DFT results

Compound, Symmetry, Case, Theory, Remark, Cell volume per atom [Å^3/atom], experiment
IO2F, Cc, -, PBEsol+D3(BJ), doubtful: this method may have relaxed the cell to another structure than the given one, 14.1, -
Te2Se, R3m, -1.2% biaxial strain parallel to (0001), r2SCAN+D3(BJ), -, 30.4, -
scheelite LuNbO4, I41/a, -, MACE-MPA-0 (machine-learned potential), -, 12.2, -
HfGe, Cmcm, -, r2SCAN+SOC, -, 18.1, -
NaK2RbBr4, P2/m, -1.5% biaxial strain parallel to (001), r2SCAN+D3(BJ)-ATM, -, 33.9, -
InAlLa2Sr4O2, I4/mmm, -, r2SCAN, -, 27.0, -
GaAlZn4Y6, C2/m, -, PBEsol, -, 22.0, -
ZnMgSi2As4, I-4, -, r2SCAN, -, 22.4, -
Hf2Si, I4/mcm, -, HSE06, -, 18.7, -
MgCa2N2, C2/m, -1% biaxial strain parallel to (001), AM05, -, 16.9, -
Mn2Cd3SeTe4, I-4m2, -, r2SCAN, not the ground state, 32.5, -
ordered Sn0.2Si0.8C, Imm2, -, HSE06, -, 11.2, -
Cs2ZrCl6, P-3m1, -, MS1, -, 33.1, Cs2ZrCl6 (Fm-3m): volume = 31.31 Å³/atom (diffraction)
InAgCaSe3, Cm, -, MACE-MPA-0 (machine-learned potential), -, 31.3, -
GeS2, P3121, -, r2SCAN, -, 23.4, GeS2 (I-42d): volume = 22.88 Å³/atom (diffraction)
MnZnSe2, P-4m2, -, rVV10, not the ground state, 23.6, -